DFT results

tetragonal SnPb₂S₂Se in I4/mmm, tetragonal
functional: GGA-PBEsol
lowest optical phonon at the zone centre (negative if imaginary): 32.88 cm⁻¹

Ni3Si in Pm-3m
functional: GGA-PBEsol
mean Fermi velocity: 1.663 10⁵ m/s
Drude plasma energy (mean over directions): 1.845 eV
resistivity times mean free path, ρλ (mean over directions): 24.23 10⁻¹⁶ Ω m²

TiGa2 in I4/mmm
functional: r²SCAN+SOC
density of states within about 0.2 eV of the Fermi level: 0.577 states/eV per atom
mean Fermi velocity: 4.857 10⁵ m/s

fluorite-type niobium dihydride, uniaxial [001] strain of +2.4%, laterally clamped
functional: GGA-PBE
density of states within about 0.2 eV of the Fermi level: 0.339 states/eV per atom
mean Fermi velocity: 5.334 10⁵ m/s

monoclinic Mg₆SbAs₃ in Cm, monoclinic
functional: GGA-PBEsol
formation energy: -0.53 eV/atom

Li2ZrN2 in P-3m1
functional: r²SCAN
volume: 10.1 Å³/atom

hexagonal NaNbSe₂ (sodium niobium selenide) in P6₃/mmc, hexagonal
functional: GGA-PBEsol
volume: 20.0 Å³/atom
lab value: volume = 20.10 Å³/atom (diffraction)

B2 RuGa, at p = 4.5 GPa
functional: LDA
density of states within about 0.2 eV of the Fermi level: 0.845 states/eV per atom
mean Fermi velocity: 5.009 10⁵ m/s
Drude plasma energy (mean over directions): 7.780 eV
resistivity times mean free path, ρλ (mean over directions): 5.576 10⁻¹⁶ Ω m²

tetragonal BaSi₄ (barium silicide) in I4/mmm, tetragonal, with the lattice vectors of BaAl₄
functional: GGA-PBEsol
remark: doubtful
density of states within about 0.2 eV of the Fermi level: 0.373 states/eV per atom

sphalerite-type cadmium telluride, +1.2% (001) biaxial strain
functional: Stillinger-Weber (force field)
energy relative to the unstrained cell: 1.414 meV/atom
mean in-plane stress, positive in tension: 0.542 GPa

hexagonal intermetallic TaTiCo₆ in P6̄m2, hexagonal
functional: EAM (force field)
bulk modulus: 186 GPa

CuAu-ordered GaAlN2 in P-4m2, +1% biaxial strain in the (001) plane
functional: PBEsol on HSE06 bands + SOC
electron mobility at 300 K (mean over directions): 1050 cm²/(V s)
electron mobility at 300 K (in the strained plane, on average): 1129 cm²/(V s)
electron mobility at 300 K (normal to the strained plane): 890.6 cm²/(V s)
hole mobility at 300 K (mean over directions): 45.63 cm²/(V s)
hole mobility at 300 K (in the strained plane, on average): 46.94 cm²/(V s)
hole mobility at 300 K (normal to the strained plane): 43.02 cm²/(V s)
lab value: Al0.5Ga0.5N (alloy, P63mc): electron mobility = 74 cm²/(V s) (film, 4.4e+18 carriers per cm³, n-type, Si-In co-doped); Al0.5Ga0.5N (alloy, wurtzite, P63mc): hole mobility = 2.7 cm²/(V s) (film, 2.2e+17 carriers per cm³, p-type, Mg-doped, on AlN/sapphire template)